First-principles data

Q: What does LAK give for MnWSb2 in P-3m1 (under 4.5 GPa)?
A: The magnetization M is 0.85 μB/atom.

Q: What does PBEsol give for PbPdCo2O4 in P2/m?
A: The V/N is 11.3 A^3/atom.

Q: What does PBE+U give for MgFe10ZnO16 in Cm?
A: The enthalpy of formation is -1.79 eV/atom.

Task: estimate the PBEsol result for InNbC2 in P6_3mc (lattice parameters set to InVC2 values).
Answer: calculated smallest direct gap 1.284 eV

Task: estimate the PBE result for AgDyO2 in I4_1/amd.
Answer: V/N 14.8 A^3/atom

Q: What does PBEsol give for InCu3O2 in R-3m (under 10 GPa)?
A: The lattice parameter a is 5.415 Å, the c-axis lattice parameter is 9.624 Å, the D_calc is 6.878 g/cm^3, the average nearest-neighbor distance is 1.897 Å, the min. O–1NN distance is 1.821 Å and the distance from oxygen to the furthest atom in its first coordination sphere is 1.821 Å.

Q: What does LDA give for SnGeSi2O8 in P1 (biaxially strained by +1% in the (001) plane)?
A: The calculated band-gap energy is 2.92 eV.

Q: What does PBEsol give for CeMo2CSi2 in P4/mmm (biaxially strained by +1% in the (110) plane)?
A: The lattice parameter a is 4.186 Å, the c-axis lattice parameter is 5.351 Å, the D_calc is 7.088 g/cm^3, the average nearest-neighbor distance is 2.278 Å, the min. Mo–1NN distance is 2.093 Å and the distance from molybdenum to the furthest atom in its first coordination sphere is 2.093 Å.
In experiments on unstrained CeMo2CSi2 (tetragonal CeCr2Si2C-type, P4/mmm), a = 4.213, c = 5.376 Å.